DFT-PBE gives LiTaIrAl (space group F4̄3m, no. 216) a mass density of 11.56 g/cm³ and a cohesive energy Ec of 5.80 eV/atom.
DFT-r2SCAN predicts that WMn₄Ni (space group P4/mmm, no. 123) has a magnetic moment per atom of 0.4 μB/atom.
DFT-HSE06 predicts that hexagonal Li3Sb (space group P63/mmc) has a calculated direct band gap of 2.43 eV. Experiment gives Li3Sb (Fm-3m) a smallest direct gap of 3.1 eV (film, optical).
DFT-r2SCAN gives LuYO₃ (space group Cm, no. 8) an ion-clamped dielectric constant (r²SCAN) of 4.09.
DFT-r2SCAN predicts that Co₂NiGa₂ (space group I4/mmm, no. 139) has a largest site-resolved magnetic moment of 1.66 μB, a volume magnetization μ0M of 0.63 T, an absolute spin polarisation at the Fermi level of 50 % and a ferromagnetic stabilization energy relative to the lowest competing magnetic order of 16 meV per magnetic atom.
r²SCAN+rVV10 predicts that Cs₂ThBi₂ (space group Ibam, no. 72) has a V/N of 54 A^3/atom.
DFT-r2SCAN predicts that Li₃TiCl₆ (space group Pmma, no. 51) has a calculated direct band gap of 1.07 eV.
r²SCAN+rVV10 predicts that HgTeS₃ (space group Pnma, no. 62) has a calculated band gap of 0.5 eV.
DFT-HSE06 gives Cs₃Ag₂AuP₂ (space group C2/m, no. 12) a calculated band gap of 1.9 eV.
DFT-r2SCAN gives Ca₂AgZn (space group Fm3̄m, no. 225) a magnetic moment per atom of 0.0 μB/atom.
r²SCAN+rVV10 gives NbTeCl (space group P31m, no. 157) a calculated band gap of 0.3 eV.
DFT-r2SCAN gives Ba₂HgWO₆ (space group Fm3̄m, no. 225) a mass density of 8.29 g/cm³, a formation energy ΔEcp relative to the most competing phases of 51 meV atom⁻¹ and a cohesive energy Ec of 5.35 eV/atom.
DFT-PBE predicts that EuPtGe3 (space group I4mm) has a calculated band gap of 0.0 eV.
r²SCAN+rVV10 gives Sr₂Ag₂C₁₂Se₃ (space group P3, no. 143) a V/N of 15 A^3/atom.
r²SCAN+U predicts that V₂BO₄ (space group Fd3̄m, no. 227) has a formation enthalpy of -2.4 eV/atom.
DFT-r2SCAN gives WRu₂Be (space group Fm3̄m, no. 225) a V/N of 13 A^3/atom.